Simulation summary

compound  symmetry  theory  theoretical band gap [eV]  expt.
potassium tetraperoxovanadate  I$\bar{4}$2m, #121  DFT-r2SCAN  1.46  -
PON$_9$  P2$_1$/c, #14  DFT-HSE06  5.42  -
WMo$_3$Te$_2$Se$_2$S$_4$  P3m1, #156  DFT-HSE06  0.00  -
Ba$_4$UN$_4$  C2/m, #12  DFT-HSE06  0.00  -
Sr$_2$MoO$_5$  C2/m, #12  DFT-HSE06  3.71  -
KBaPuBr6  P42nm  r2SCAN+U  2.04  -
PtBi$_2$Se  R$\bar{3}$m, #166  DFT-HSE06  0.00  -
CsYCdSe$_3$  Cmcm, #63  r2SCAN+rVV10  2.66  optical gap 2.54 eV (for light along the 11.1 Å axis, at an unstated temperature, by optical absorption, on a single crystal)
C10H8ClN3O2Zn  P-1  r2SCAN+rVV10  3.04  -
CaLa$_3$Y$_3$Se$_8$  R$\bar{3}$m, #166  DFT-HSE06  0.00  -
LaEuGe$_2$O$_7$  C2, #5  DFT-r2SCAN  0.74  -
sodium orthothioborate  C2/c, #15  DFT-HSE06  3.64  -